rhombohedral MoAsF [R3m, #160], nanosheet, 1L by LAK -> theoretical energy band gap 1.50 eV
tetragonal CaBiS₂F [P4/nmm, #129], nanosheet, 1L by PBE+D3(BJ) -> theoretical energy band gap 0.79 eV
monoclinic BiSb₃Se₂Te₄ [Cm, #8] by HSE06@PBE -> theoretical energy band gap 0.86 eV
SiGe [R-3m], (0001) surface, 19.4 Å film, hydrogen-capped by DFT (LDA) -> theoretical energy band gap 0.70 eV; vs observed: Si0.5Ge0.5 (alloy, amorphous): optical gap = 1.45 eV (film, hydrogenated a-Si,Ge:H, about 50 at.% Ge, glow discharge, Tauc plot)
tetragonal molybdenum disilicide, (001) face, slab thickness = 7.8 Å by rVV10 -> theoretical energy band gap 0.00 eV
WMo₂Si₆, (001) thin film, thickness ≈ 10 Å, indexed as {100} in the underlying tetragonal cell, Ti substituted for the outermost Mo by DFT (PBEsol) -> theoretical energy band gap 0.00 eV
rhombohedral GaIn₃As₄ [R3m, #160], (11-20) face, slab thickness = 10.8 Å by HSE06+D3(BJ)-ATM -> theoretical energy band gap 1.22 eV; vs observed: bulk GaIn3As4 (alloy, F-43m): band gap = 0.57 eV (13 K, photoluminescence)
orthorhombic WHf₃Se₈ [Pmm2, #25] by DFT (LDA) -> theoretical energy band gap 0.00 eV